DFT results

At the DFT (r2SCAN) level, Ti2WAl2 (space group C2/m) (15 GPa) shows a density of states within about 0.2 eV of the Fermi level of 0.613 states/eV per atom.
At the hybrid DFT (HSE06) level, HfPdCu (space group I4mm) (biaxially strained by -1.5% in the (110) plane, cell otherwise fixed) shows a density of states within about 0.2 eV of the Fermi level of 0.280 states/eV per atom, a mean Fermi velocity of 6.598 10⁵ m/s, an energy relative to the unstrained cell of 9.380 meV/atom and a mean in-plane stress, positive in tension of -6.507 GPa.
At the DFT-PBEsol level, CuInSe2 (space group R-3m) (-1.5% (0001) biaxial strain) shows a density of states within about 0.2 eV of the Fermi level of 0.496 states/eV per atom, a mean Fermi velocity of 5.072 10⁵ m/s, an energy relative to the unstrained cell of 3.336 meV/atom and a mean in-plane stress, positive in tension of -1.915 GPa.
According to DFT-PBEsol, TiP-type HfAs (space group P63/mmc) (+2% (0001) biaxial strain) has a density of states within about 0.2 eV of the Fermi level of 0.304 states/eV per atom, an energy relative to the unstrained cell of 8.206 meV/atom and a mean in-plane stress, positive in tension of 3.384 GPa.
At the PBEsol+SOC level, UPdZn4 (space group F-43m) shows a density of states within about 0.2 eV of the Fermi level of 1.405 states/eV per atom, a largest spin moment on one atom of 2.076 μB and a largest orbital moment on one atom, in size of 2.704 μB.
At the r2SCAN-L level, BaYPt4 (space group F-43m) shows a density of states within about 0.2 eV of the Fermi level of 0.723 states/eV per atom.
At the SCAN+rVV10 level, Fe5Ge (space group Cmmm) shows a density of states within about 0.2 eV of the Fermi level of 0.569 states/eV per atom, a spin polarisation near the Fermi level of -40.21 % and a largest spin moment on one atom of 2.687 μB.
At the DFT-PBEsol level, ZrIrCo (space group Imma) shows a density of states within about 0.2 eV of the Fermi level of 1.115 states/eV per atom.
According to WC, RuCoAl2 (space group P4/mmm) has a density of states within about 0.2 eV of the Fermi level of 0.671 states/eV per atom and a mean Fermi velocity of 3.892 10⁵ m/s.
At the hybrid DFT (HSE06) level, full-Heusler MnFe2Si (biaxially strained by +3% in the (001) plane, cell otherwise fixed) shows a density of states within about 0.2 eV of the Fermi level of 0.473 states/eV per atom, a spin polarisation near the Fermi level of -43.14 % and a largest spin moment on one atom of 3.475 μB.
At the DFT (r2SCAN) level, Li3In2 (space group R-3m) (-1% biaxial strain in the (0001) plane) shows a density of states within about 0.2 eV of the Fermi level of 0.194 states/eV per atom, an energy relative to the unstrained cell of 1.711 meV/atom and a mean in-plane stress, positive in tension of -1.098 GPa.
At the DFT (LDA) level, SrZnSn (space group P-6m2) (on the lattice of SrAgSn) shows a density of states within about 0.2 eV of the Fermi level of 0.516 states/eV per atom.
According to DFT-PBEsol, Ce2O2S (space group P-3m1) (+2% biaxial strain in the (0001) plane) (remark: doubtful) has a density of states within about 0.2 eV of the Fermi level of 2.596 states/eV per atom.
At the DFT-PBEsol level, Ga2ZnN (space group Cmcm) shows a density of states within about 0.2 eV of the Fermi level of 0.196 states/eV per atom.
At the LDA (VWN) level, TiCo (space group Pm-3m) (under uniaxial strain of -1.2% in the [111] direction) shows a density of states within about 0.2 eV of the Fermi level of 1.343 states/eV per atom, a mean Fermi velocity of 3.297 10⁵ m/s and a largest spin moment on one atom of 0.000 μB.
Experiment gives U2N2Se (P-3m1) an ordered moment of 2.3 μB (for U, at 4 K, by neutron diffraction). At the AM05 level, U2N2Se (space group P-3m1) shows a density of states within about 0.2 eV of the Fermi level of 1.842 states/eV per atom, a spin polarisation near the Fermi level of 48.84 % and a largest spin moment on one atom of 1.228 μB.
At the DFT-PBEsol level, Ag2Ni5 (space group I4/mmm) shows a density of states within about 0.2 eV of the Fermi level of 1.331 states/eV per atom, a spin polarisation near the Fermi level of -68.79 %, a shear modulus (Hill average) of 62.22 GPa, a Young's modulus (Hill average) of 167.4 GPa, an elastic constant C11 of 276.3 GPa and an elastic constant C12 of 111.0 GPa.
At the DFT-PBEsol level, MgAg5Zn2 (space group I4/mmm) (remark: doubtful: the k-mesh, or the interpolation on it, may be too coarse) shows a density of states within about 0.2 eV of the Fermi level of 0.299 states/eV per atom.
According to DFT (LDA), Cs3Rb3Bi2 (space group P3m1) has a density of states within about 0.2 eV of the Fermi level of 0.717 states/eV per atom.
According to r2SCAN+rVV10, Sn2SSe3 (space group P3m1) has a density of states within about 0.2 eV of the Fermi level of 0.353 states/eV per atom.
According to DFT (LDA), Sc2MnCdC (space group P4/mmm) (with the lattice vectors of Sc2MnAuC) (remark: doubtful) has a density of states within about 0.2 eV of the Fermi level of 0.621 states/eV per atom.
According to N12, Hf3Mo2C3N2 (space group I4/mmm) has a density of states within about 0.2 eV of the Fermi level of 0.417 states/eV per atom.
At the r2SCAN+SOC level, Mo4AuGeC2 (space group P-6m2) (under uniaxial strain of -0.8% in the [11-20] direction) shows a density of states within about 0.2 eV of the Fermi level of 0.541 states/eV per atom.
According to DFT (r2SCAN), ZnAuSb (space group P63mc) (-1.5% (0001) biaxial strain) has a density of states within about 0.2 eV of the Fermi level of 0.377 states/eV per atom.